Computed values

PBE+D4 predicts that LaMg₇ (space group #123) (under biaxial strain of -2% in the (001) plane) has a direction-averaged in-plane stress σip (positive for tension) of -1.103 GPa.
PET-MAD-S 1.6+D3(BJ) (machine-learned potential) gives AlAs₂Ga (space group #8) (P1-type ordering) a cell volume per atom of 22.5 Å3/atom.
GFN1-xTB (tight binding) gives GeSi₂Sn (space group #160) (remark: without LO-TO splitting) a highest-frequency Γ mode without LO–TO splitting of 380 cm^-1.
DFT-PBE predicts that Ti6PtPd (space group P4/mmm) has a formation energy per atom of -0.38 eV per atom.
EAM (force field) predicts that Co₂TaTi (space group #123) (remark: not the ground state) has a cell volume per atom of 14.1 Å3/atom.
non-SCC DFTB (tight binding) gives alpha-quartz O₂Si (P = 5 GPa) (remark: without LO-TO splitting) a highest-frequency Γ mode without LO–TO splitting of 1153 cm^-1. Measurements on O2Si (P3221) at ambient pressure find a highest zone-centre phonon of 1157 cm⁻¹ (1.5 K, infrared reflectivity fit).
DFT-r2SCAN predicts that AlInPSb (space group #25) (under biaxial strain of -1.5% in the (010) plane) has a calculated Eg (direct) of 0.479 eV.
PET-OMat-S (machine-learned potential) gives C₂SiW (space group #156) (remark: without LO-TO splitting) a highest-frequency Γ mode without LO–TO splitting of 786 cm^-1.
DFT-PBE predicts that Al₂S₃ (space group #9) has a calculated Eg (direct) of 2.895 eV. In the lab, Al2S3 (P61) shows a band gap of 4.1 eV.
DFT-PBEsol gives Al₂GaInP₄ (space group #25) a static dielectric constant of 11.9.
PBE+D3(BJ) predicts that GeN₃P (space group #38) has a cell volume per atom of 11.9 Å3/atom.
DFT-r2SCAN gives CRu₃Sn (space group #221) a formation energy per atom of 0.03 eV per atom.